Simulation summary

We ran SevenNet-0+D3(BJ) (machine-learned potential) on LaYAl2O6 [I-42m] (-0.8% uniaxial strain along [100]) and found that its volume per atom is 10.5 A^3/atom. When SbNbO4 [Cmmm] is calculated with DFT-PBEsol, the volume per atom is 13.2 A^3/atom. In experiments on SbNbO4 (Pna21), the volume is 13.47 Å³/atom (diffraction). We ran DFT-PBEsol on Sn3C5 [P-43m] and found that its volume per atom is 12.8 A^3/atom. When NaKH4N2 [Pm] (under an applied pressure of 3 GPa) is calculated with DFT-PBE, the volume per atom is 10.8 A^3/atom. When Co2SrAs2 [I4/mmm] is calculated with DFT-PBEsol, the volume per atom is 17.6 A^3/atom. We ran vdW-DF-C09 on cubic BiLi3 [Fm-3m] and found that its volume per atom is 18.9 A^3/atom. When Cd3S2Se [P-3m1] is calculated with DFT-PBE, the volume per atom is 21.7 A^3/atom. We ran SevenNet-l3i5+D3(BJ) (machine-learned potential) on Gd2O2Se [P-3m1] (-0.75% uniaxial strain along [0001]) and found that its volume per atom is 17.7 A^3/atom. In the lab, unstrained Gd2O2Se (P-3m1) shows a volume of 17.81 Å³/atom (diffraction).